Simulation summary

Cs2CdSe2 (Ibam), on the lattice of Cs2CdS2
functional: DFT (PBEsol)
calculated band gap: 2.25 eV

Ta2MnPd9 (P4/mmm)
functional: PET-OMat-S (machine-learned potential)
elastic constant C44: 95.28 GPa
Poisson's ratio (Hill average): 0.306
longitudinal speed of sound in a polycrystal: 4.774 km/s
transverse speed of sound in a polycrystal: 2.526 km/s
elastic Debye temperature: 337.2 K

PdO2F2 (P-1)
functional: r2SCAN+D3(BJ)
electron effective mass: 2.12 electron masses

Pb₂TiSnO₆ (Pmm2, orthorhombic)
functional: LDA+U
remark: doubtful
hole mass (harmonic mean over directions): 0.555 m_e

Ta₄CrW₃N₄ (I4mm, tetragonal)
functional: HISS
calculated band gap: 0.00 eV

LiO₂ (Pa-3, cubic), at 5 GPa
functional: DFT (LDA)
volume: 8.0 Å³ per atom
observed: LiO2 (Fm-3m) at ambient pressure: volume = 8.59 Å³/atom (diffraction)

Si3Ge2Sn (I-4m2)
functional: DFT (LDA)
remark: doubtful: the gap is so narrow that the bands may be crossed or inverted
calculated smallest direct gap: 0.146 eV

VRh (P4/mmm, tetragonal)
functional: DFT (PBEsol)
formation energy: -0.37 eV per atom

In₅BAs₆ (Pm, monoclinic)
functional: DFT (PBEsol)
shear modulus (Hill average): 16.15 GPa
Young's modulus (Hill average): 44.53 GPa
Poisson's ratio (Hill average): 0.379
Vickers hardness (empirical estimate): 2.438 GPa
longitudinal speed of sound in a polycrystal: 3.824 km/s
transverse speed of sound in a polycrystal: 1.689 km/s

LiAgSO₄ (I-4, tetragonal)
functional: DFT (PBEsol)
lowest optical phonon at the zone centre (negative if imaginary): 85.29 cm⁻¹
mean electronic relative permittivity: 2.670
long-wavelength refractive index (mean over directions): 1.634
birefringence (extraordinary less ordinary index): 0.018

Zr₃W₂ (I4/mmm, tetragonal)
functional: PET-MAD-S 1.6 (machine-learned potential)
lowest optical phonon at the zone centre (negative if imaginary): 58.50 cm⁻¹

Pt₂S₃Te (P-1, triclinic), at 2 GPa
functional: hybrid DFT (HSE06)
calculated band gap: 0.00 eV

SrHfSe₃ (Cmcm, orthorhombic)
functional: MACE-MPA-0 (machine-learned potential)
lowest optical phonon at the zone centre (negative if imaginary): -58.29 cm⁻¹

Cd4SSe3 (C2/m)
functional: DFT (r2SCAN)
mean distance from the Cd site to its 6 nearest neighbours: 2.818 Å

Zn₂Al₂SiGeO₈F₂ (C2, monoclinic)
functional: DFT (PBEsol)
formation energy: -2.42 eV per atom

C₁₂H₈AuN₅O₃ (C2, monoclinic), +1.5% biaxial strain in the (001) plane, other dimensions held
functional: r2SCAN+D3(BJ)
electron effective mass: 3.45 electron masses

3R-WS₂, +1.5% shear strain between [1-100] and [11-20]
functional: DFT (r2SCAN)
hole mass (harmonic mean over directions): 0.708 m_e
observed: WS2 (single layer, P63/mmc): hole mass = 0.4 m_e (monolayer, film, 110 K, ARPES)

BaSbTe₂F (P4/mmm, tetragonal)
functional: PET-MAD-S 1.6 (machine-learned potential)
remark: without LO-TO splitting
highest zone-center phonon: 144 cm⁻¹

Cd₂Si₂PAs₃ (C2, monoclinic), P1 order with 67% unlike pairs
functional: DFT (PBEsol)
volume: 23.0 Å³ per atom

Bi₂WO₆ (C2/m, monoclinic)
functional: hybrid DFT (HSE06)
calculated smallest direct gap: 3.277 eV

Al₂O (I4₁/amd, tetragonal)
functional: DFT (PBEsol)
volume: 12.4 Å³ per atom

NaScSe₂ (P3m1, trigonal)
functional: hybrid DFT (HSE06)
formation energy: -1.73 eV per atom

ScHfNO2 (I212121), +2% biaxial strain in the (001) plane, other dimensions held
functional: mBEEF
electron effective mass: 0.73 electron masses

MnAuSe4 (P2/m), spins parallel
functional: DFT (r2SCAN)
remark: doubtful
volume: 23.2 Å³ per atom